Task: estimate the WC result for AuBi$_{3}$O$_{6}$ (space group P2/m).
Answer: atomic volume 15 Å^3/atom

Task: estimate the r2SCAN result for LaB$_{2}$C (space group R-3m).
Answer: lowest ω$_{opt}$(Γ) (< 0 if imaginary) 126.7 1/cm

Q: What does MS0 give for VSSe (space group Cm) (in the ferromagnetic phase)?
A: The largest atomic spin magnetic moment is 1.115 Bohr magnetons.

Q: What does r2SCAN give for CaN$_{6}$ (space group Fddd) (-1.2% (100) biaxial strain)?
A: The atomic volume is 13 Å^3/atom.

Task: estimate the rVV10 result for C$_{22}$H$_{12}$N$_{2}$O$_{2}$S (space group P-1) (under an applied pressure of 4 GPa).
Answer: unit-cell edge length a 6.566 angstrom, b lattice parameter 10.09 angstrom, c 10.27 angstrom, theoretical density 1.851 g/cm3, average nearest-neighbor distance 1.204 angstrom and distance from oxygen to the closest atom in its first coordination shell 1.457 angstrom
When C22H12N2O2S (P-1) is measured, a = 7.175, b = 10.612, c = 10.682 Å (173.1 K, X-ray diffraction, on the paper's own axes).

Task: estimate the PBEsol result for W$_{2}$RuPt (space group P4/mmm) (remark: without LO-TO splitting).
Answer: maximum zone-center phonon frequency (no LO-TO splitting) 215 1/cm

Task: estimate the rVV10 result for C$_{3}$H$_{6}$MoN$_{2}$O$_{6}$ (space group P2$_{1}$/m) (under an applied pressure of 1.5 GPa) (remark: doubtful).
Answer: orientationally averaged effective hole mass (harmonic average) 4.893 m_e

Q: What does PBEsol give for Ta$_{2}$Ni$_{12}$Si$_{7}$ (space group P-3)?
A: The formation enthalpy is -0.6 eV atom⁻¹.